We ran EAM (force field) on Cu15Al4 (space group P4/mmm, tetragonal) (+4.5% biaxial strain in the (001) plane) and found that its energy relative to the unstrained cell is 15.63 meV/atom and its mean in-plane stress, positive in tension is 4.380 GPa. When Ti (space group Im-3m, cubic) is calculated with r2SCAN, the volume is 17.2 Å³/atom. Measurements on Ti (Im-3m) find a volume of 17.68 Å³/atom (298 K, diffraction). When epsilon-TiH2 (space group I4/mmm) is calculated with r2SCAN, the bulk modulus is 150 GPa. When it is measured, the bulk modulus is 142 GPa (powder, synchrotron X-ray diffraction to 90 GPa). When Pb2AlTaO6 (space group P4/mmm) (-0.5% biaxial strain in the (001) plane) is calculated with PET-OMAD-S+D3(BJ) (machine-learned potential), the energy relative to the unstrained cell is 0.751 meV/atom and the mean in-plane stress, positive in tension is -2.020 GPa. We ran PBE+D3(BJ) on ReSTe (space group P3m1) and found that its density of states within about 0.4 eV of the Fermi level is 0.708 states/eV per atom. When HoCo5Ga (space group Pnma, orthorhombic) is calculated with PBE, the volume is 13.4 Å³/atom. When BaPt2Te3 (space group P41212) is calculated with LDA (remark: doubtful: it includes the strain energy of another functional's geometry), the formation energy is -0.58 eV/atom. We ran PBE+U on Na2MnFeF6 (space group P4/mbm) and found that its lattice constant a is 5.758 Å and its lattice constant c is 8.196 Å. When TlScTe2 (space group R-3m, rhombohedral) is calculated with PBE, the lowest optical phonon at the zone centre (negative if imaginary) is 40.73 cm⁻¹. We ran HSE06 on LiTaO3 (space group Cmcm) (-1% biaxial strain in the (100) plane) and found that its calculated band gap is 5.29 eV. Measurements on unstrained LiTaO3 (R3c) find a band gap of 4.7 eV. We ran PBE on ErZrFe2Zn (space group P42/mnm) and found that its formation energy is -0.10 eV/atom. When Sc4InN5 (space group I4/m, tetragonal) is calculated with PBEsol, the hole mass (harmonic mean over directions) is 0.444 m_e. We ran PBE+D3(BJ) on TiMo2ReS8 (space group P3m1, trigonal) (on the lattice of ZrMo2ReS8) (remark: doubtful) and found that its density of states within about 0.4 eV of the Fermi level is 0.291 states/eV per atom and its spin polarisation near the Fermi level is 11.81 %. We ran rSCAN on MgCdZn3S5 (space group R3m, rhombohedral) (remark: doubtful: it includes the strain energy of another functional's geometry) and found that its formation energy is -1.05 eV/atom. When simple cubic Sb is calculated with AM05, the density of states at the Fermi level is 0.461 states/eV per atom and the mean Fermi velocity is 16.50 10⁵ m/s. When η-Hf3N2 (space group R-3m) is calculated with LDA, the density of states within about 0.2 eV of the Fermi level is 0.387 states/eV per atom. We ran GFN1-xTB (tight binding) on Pb4SSe2Te (space group Cm, monoclinic) (-1.5% biaxial strain in the (100) plane) and found that its volume is 26.0 Å³/atom. We ran PBE on SnSi5C6 (space group P3m1, trigonal) (-2.4% biaxial strain in the (0001) plane, other dimensions held) and found that its electron effective mass is 0.52 m_e. When CuIn (space group R-3m, rhombohedral) (at 10 GPa) is calculated with PBEsol, the density of states within about 0.2 eV of the Fermi level is 0.337 states/eV per atom and the mean Fermi velocity is 11.76 10⁵ m/s. When a two-dimensional (2D) nanosheet of PbFI (-0.75% biaxial strain in its plane) is calculated with vdW-DF-cx, the calculated smallest direct gap is 2.740 eV. When CdHfSi2O7 (space group C2, monoclinic) (-2.4% biaxial strain in the (100) plane) is calculated with PBEsol, the hole mass (harmonic mean over directions) is 1.820 m_e and the mean in-plane stress, positive in tension is -5.073 GPa. We ran PBE+U on Sr3InMnO6 (space group C2/c, monoclinic) and found that its largest spin moment on one atom is 3.830 μB. We ran GFN1-xTB (tight binding) on 4H-Ge (space group P63/mmc, hexagonal) and found that its volume is 24.4 Å³/atom. In the lab, Ge (Fd-3m) shows a volume of 22.63 Å³/atom (diffraction). When B2 TiPt (space group Pm-3m, cubic) is calculated with PBE, the density of states within about 0.2 eV of the Fermi level is 1.441 states/eV per atom and the mean Fermi velocity is 3.839 10⁵ m/s.